Simulation summary

Ga3In2As4Sb (R3m) / r2SCAN meta-GGA (remark: doubtful) / phonon thermal conductivity along the c-axis at 300 K: 6.941 W m-1 K-1
trigonal ScIn5N6 (P3m1, No. 156) / r2SCAN meta-GGA (remark: doubtful) / phonon thermal conductivity along the c-axis at 300 K: 37.43 W m-1 K-1
tetragonal AlB2N2P (I-4m2, No. 119), at a pressure of 5 GPa / DFT (PBEsol) (remark: doubtful: two programs disagree under PBEsol) / phonon thermal conductivity along the c-axis at 300 K: 69.19 W m-1 K-1
1T-tin disulfide / r²SCAN+D3(BJ) (remark: doubtful: two programs disagree under rVV10) / phonon thermal conductivity along the c-axis at 300 K: 2.236 W m-1 K-1 [expt.: SnS2 (P-3m1): thermal conductivity = 3.45 W/(m K) (nanostructure, 16 nm, in the basal plane, 295 K, microfabricated thermoelectric measurement platform)]
YScO2S (P4mm) / DFT (PBEsol) (remark: doubtful) / phonon thermal conductivity along the c-axis at 300 K: 9.467 W m-1 K-1
stannite Cu2HgGeS4 / r2SCAN meta-GGA (remark: doubtful) / phonon thermal conductivity along the c-axis at 300 K: 1.371 W m-1 K-1
PbGe2 (I41/amd) / DFT (PBEsol) (remark: doubtful; metallic, and in good metals electrons carry most of the heat; the lattice part leaves out scattering by electrons, so may be too high) / phonon thermal conductivity along the c-axis at 300 K: 6.808 W m-1 K-1
rhombohedral MgHgSeTe (R3m, No. 160) / r2SCAN meta-GGA (remark: doubtful) / phonon thermal conductivity along the c-axis at 300 K: 1.342 W m-1 K-1
PbGe2Si7 (R3m) / r2SCAN meta-GGA (remark: doubtful; metallic, and in good metals electrons carry most of the heat; the lattice part leaves out scattering by electrons, so may be too high) / phonon thermal conductivity along the c-axis at 300 K: 5.821 W m-1 K-1
tetragonal ordered Mg0.5Zn0.5O (P4/mmm, No. 123), 1:1 superlattice / r2SCAN meta-GGA (remark: doubtful: two programs disagree under PBEsol) / phonon thermal conductivity along the c-axis at 300 K: 19.58 W m-1 K-1
hexagonal palladium dioxide (P6_3mc, No. 186) / r²SCAN+D3(BJ) (remark: doubtful: two programs disagree under rev-vdW-DF2) / phonon thermal conductivity along the c-axis at 300 K: 4.174 W m-1 K-1
rhombohedral In7PAs4Sb2 (R3m, No. 160) / DFT (PBEsol) (remark: doubtful) / phonon thermal conductivity along the c-axis at 300 K: 7.027 W m-1 K-1